First-principles data

compound  symmetry  case  theory  remark  result  experiment
orthorhombic GaAl2P3  Imm2  -  GLLB-SC  -  calculated VBM–CBM gap 2.73 eV  -
monoclinic Hf4TiCN4  Cm  neutral C_{N} defect (site 3 of 4), vs. pure elements, 30 atoms/cell  PET-MAD-S 1.6 (machine-learned potential)  -  ΔEf 1.20 eV  -
tetragonal TiBrCl(100) surface  P4/nmm  9.2-Å-thick slab  HSE  -  calculated VBM–CBM gap 2.65 eV  -
trigonal Na2AgCu3Cl6  P31m  -  PET-OMat-S (machine-learned potential)  -  average volume per atom 23.7 Å³/atom  -
rock-salt lead monotelluride(110) surface  Fm-3m  4.6-Å-thick slab  GGA-PBEsol  -  ionization potential 4.69 eV  PbTe (Fm-3m): ionisation energy = 5 eV (sum of gap and electron affinity)
rhombohedral Ga7AlN2P6  R3m  Zn_{Ga} defect (site 2 of 7), doped with 4.76% zinc  GGA-PBE  doubtful  net spin magnetisation per cell 0.200 μB; largest single-site spin moment (m_max) 0.026 μB  -
tetragonal zinc tin antimonide (ZnSnSb2)  I-42d  (110) surface plane, 4.4-Å-thick slab  HSEsol  -  calculated lowest direct bandgap 1.327 eV  bulk ZnSnSb2 (I-42d): band gap = 0.4 eV
trigonal ZnHgSTe  P3m1  neutral V_{Te} defect, vs. pure elements, 36 atoms/cell  GGA-PBE  -  ΔEf 1.49 eV  -
chalcopyrite CuInS2  I-42d  (110) surface, 9.7 Å film  GGA-PBEsol  -  ionization potential 5.14 eV  CuInS2 (I-42d): ionisation energy = 5.05 eV
tetragonal lithium indate (LiInO2)  I41/amd  Zn_{Li} defect, doped with 25% zinc  LAK  -  calculated largest energy gap near the Fermi level 1.851 eV; calculated highest occupied to lowest unoccupied eigenvalue gap 0.000 eV  LiInO2 (I41/amd): optical gap = 4.0 eV (from a Tauc plot, at an unstated temperature, by diffuse reflectance, on a powder)
tetragonal lithium tetrathiophosphate (Li3PS4)  I-42m  neutral V_{Li} defect (site 2 of 2), 32-atom supercell  AM05  -  net spin magnetisation per cell 0.913 μB; largest single-site spin moment (m_max) 0.065 μB  -
tetragonal Nb3MoCN2(100) surface  I4mm  4.4-Å-thick slab  r²SCAN  -  γ_surf 1.47 J/m2  -
triclinic HfZr3N4  P-1  -  r²SCAN  -  electronic DOS in a window of about ±0.4 eV centered on the Fermi energy 0.310 states/eV per atom  -
CuBiSCl2  Cmcm  Zn substituting for Cu, 25% Zn  rev-vdW-DF2  -  calculated largest energy gap near the Fermi level 0.650 eV; calculated highest occupied to lowest unoccupied eigenvalue gap 0.000 eV  CuBiSCl2 (Cmcm): optical gap = 1.25 eV (at an unstated temperature, by diffuse reflectance, on a polycrystalline sample)
cubic CsRbLiInCl6  F-43m  -  DFT-LDA  -  average ε∞ 3.207; n_avg (long-wavelength limit, mean over directions) 1.791; extraordinary minus ordinary refractive index 0.000  -
orthorhombic TaTiSi2(010) surface  Pmc21  5.0-Å-thick slab  GGA-PBEsol  -  γ_surf 2.76 J/m2  -
antifluorite dilithium oxide  -  neutral O_{i} defect, supercell size: 48 atoms, chemical potential limit: Li-rich  GGA-PBE  doubtful: it includes the strain energy of another functional's geometry  ΔEf 6.98 eV  -
rhombohedral Li2TaNbO6  R3  -  GGA-PBE  -  calculated largest energy gap near the Fermi level 3.543 eV; calculated highest occupied to lowest unoccupied eigenvalue gap 3.543 eV  -
rhombohedral In2GaAl2P5(11-20) surface  R3m  8.0-Å-thick slab  GGA-PBEsol  -  γ_surf 0.77 J/m2  -
trigonal Cd2SSe(11-20) surface  P3m1  6.4-Å-thick slab  PBE+D3(BJ)  doubtful: it includes the strain energy of another functional's geometry  γ_surf 0.46 J/m2  -
rhombohedral Mg3HgZn4S8  R3m  -  PET-OMAD-S (machine-learned potential)  -  C44 18.90 GPa; highest zone-center phonon frequency of the computed cell 365.7 cm-1; energy relative to the composition-weighted average of HgZnS2 and MgZnS2 in their R3m forms -0.607 meV atom⁻¹; Poisson's ratio from the Hill-averaged bulk and shear moduli 0.341; aggregate compressional wave velocity VP 4.957 km/s; transverse elastic wave velocity in the polycrystal 2.436 km/s  -
orthorhombic Al2InN3  Cmc21  neutral Al_{In} defect, vs. pure elements, 48 atoms/cell  GGA-PBE  -  ΔEf -2.52 eV  -
tetragonal NbW4(110) surface  I4/mmm  9.0-Å-thick slab  r²SCAN  -  γ_surf 3.29 J/m2  -
delafossite silver indium oxide(11-20) surface  -  9.8-Å-thick slab  r²SCAN  -  γ_surf 1.04 J/m2  -
orthorhombic W2S3Te  Pmn21  free-standing 2D crystal, 1 monolayer  r2SCAN+D3(BJ)  doubtful  electron affinity 4.31 eV  -
rhombohedral InAlCTe  R3m  neutral V_{C} defect, 28-atom supercell  GGA-PBEsol  -  maximum displacement of a host atom from its unrelaxed position 0.738 Å  -
monoclinic WTeMo2O12  Cm  -  PET-OMAD-S (machine-learned potential)  -  average volume per atom 14.2 Å³/atom  -
PtCoCu4Ni2  P4/mmm  -  GGA-PBE  -  average volume per atom 12.1 Å³/atom  -
tetragonal In2BP2As(100) surface  I-4m2  3.8-Å-thick slab  r²SCAN  -  electron affinity 3.99 eV  -
CuPt-type PtAg(11-20) surface  -  9.7-Å-thick slab  GGA-PBEsol  -  γ_surf 1.81 J/m2  -
monoclinic Ge3Si3N8  Pm  C_{N} defect (site 4 of 8), site fraction 1/16  r²SCAN  -  calculated largest energy gap near the Fermi level 2.282 eV; calculated highest occupied to lowest unoccupied eigenvalue gap 1.409 eV  -
In3P2As  P3m1  -  r²SCAN  -  average volume per atom 26.6 Å³/atom  -